First-principles data

AgPtTeO6 (C2/c, #15), at 300 K; DFT (r2SCAN); median speed of heat-carrying phonons along the highest-κ direction: 2.1 km/s; median phonon lifetime (heat-carrying modes, κ_max direction): 16 ps
LaCoO3 (R-3c, #167); r2SCAN+U; volume: 11.2 Å³ per atom; vs experiment: LaCoO3 (Pm-3m): volume = 11.15 Å³/atom (diffraction)